Simulation summary

SnTa (space group P2_13) was studied in r2SCAN+SOC, where its calculated VBM–CBM gap equals 0.00 eV.

AlScPAs (space group R3m) (under biaxial strain of +1% in the (11-20) plane) was studied in HSE, where its calculated VBM–CBM gap equals 1.46 eV.

Within rSCAN, CdPd5Se (space group P4/mmm) is found to have a calculated VBM–CBM gap of 0.00 eV.

FeCoPt2Ni4 (space group C222) was studied in HISS, where its calculated VBM–CBM gap equals 0.00 eV.

Within HSE06+D3(BJ), ordered HfSnSe2.5S1.5 (space group Cm) is found to have a calculated VBM–CBM gap of 1.27 eV.

Al2Ta (space group Pmmn) was studied in HSE, where its calculated VBM–CBM gap equals 0.00 eV.

Within HSE, NiO2F (space group C2221) is found to have a calculated VBM–CBM gap of 0.00 eV.

Within HSE, magnesium silicide (Mg2Si) (space group Fm-3m) (applied [001]–[110] shear of +4.5%) is found to have a calculated VBM–CBM gap of 0.34 eV. Experiment gives unstrained Mg2Si (antifluorite, Fm-3m) a band gap of 0.77 eV (0 K).

K5H4F (space group R-3m) (applied [0001]–[11-20] shear of +1.2%) was studied in DFT-LDA, where its calculated VBM–CBM gap equals 3.03 eV.

Within LDA (VWN), Pt3PdTi4Ge4 (space group P-43m) is found to have a calculated VBM–CBM gap of 0.85 eV.

Within DD-RSH-CAM, ordered CuZn0.5Cd0.5VO4 (space group C2/m) is found to have a calculated VBM–CBM gap of 3.57 eV.

Within DD-r2SCANH, hafnium germanate (HfGeO4) (space group Cmmm) ((001) in-plane biaxial strain of +3%, no out-of-plane cell relaxation) is found to have a calculated VBM–CBM gap of 3.86 eV.

zinc-blende boron nitride (+2.4% [001] uniaxial strain) was studied in HSE, where its calculated VBM–CBM gap equals 5.53 eV. Experimentally, unstrained BN (β, F-43m) has a band gap of 6.27 eV (indirect).

Within r2SCAN+SOC, ZrNbCu2Si4 (space group P4mm) is found to have a calculated VBM–CBM gap of 0.00 eV.

Within GFN1-xTB (tight binding), B2NP (space group P3m1) is found to have a calculated VBM–CBM gap of 1.18 eV.

HfTaW2C4 (space group Cmmm) was studied in DFT-LDA, where its calculated VBM–CBM gap equals 0.00 eV.

Zr2MgC (space group R3m) was studied in optB86b-vdW, where its calculated VBM–CBM gap equals 0.00 eV.

ordered Hf0.5Zr0.5TaSi (space group Fmm2) was studied in DFT-LDA, where its calculated VBM–CBM gap equals 0.00 eV.

Within GGA-PBEsol, Al2GaSb3 (space group P3m1) is found to have a calculated VBM–CBM gap of 0.48 eV.

Within r2SCAN+rVV10, Ba2BiNbO6 (space group C2/m) is found to have a calculated VBM–CBM gap of 2.32 eV. As measured, Ba2BiNbO6 (double perovskite, R-3) has a band gap of 2.8 eV (film, 300 K, UV-vis-NIR absorption).

ZrTiSi2 (space group Pmc21) was studied in r²SCAN, where its calculated VBM–CBM gap equals 0.00 eV.

ordered Mg0.6Zn0.4Te (space group I-4m2) (in the Cd3Zn2Te5 lattice) was studied in GGA-PBEsol, where its calculated VBM–CBM gap equals 1.61 eV.

Within DD-r2SCANH, zinc metavanadate (ZnV2O6) (space group Amm2) (under biaxial strain of -1% in the (001) plane) is found to have a calculated VBM–CBM gap of 4.42 eV. In the lab, unstrained ZnV2O6 (C2/m) shows a band gap of 2.09 eV (powder, diffuse reflectance).

Ca2BaS3 (space group Immm) was studied in HSE, where its calculated VBM–CBM gap equals 3.23 eV.